First-principles data

| Crystal | Symmetry | Case | Method | Result | experimental value |
|---|---|---|---|---|---|
| molybdic anhydride-II | - | - | r2SCAN+rVV10 | unit cell dimension a 3.906 Å; b-axis length 3.677 Å; cell parameter along the c axis 7.078 Å; lattice parameter β (conventional cell) 103.5 degrees | a = 3.954, b = 3.687, c = 7.095 Å (on the paper's own axes) |
| ordered Zr₀.₂₅Ti₀.₇₅Si | Pm | Al replacing Si (AlSi) (site 1 of 4), 3.12% Al doping | GGA-PBEsol | unit cell dimension a 5.064 Å; b-axis length 3.665 Å; cell parameter along the c axis 6.602 Å; average bond length at the dopant site (9 nearest neighbors) 2.642 Å; relative change in volume per atom 0.399 % | - |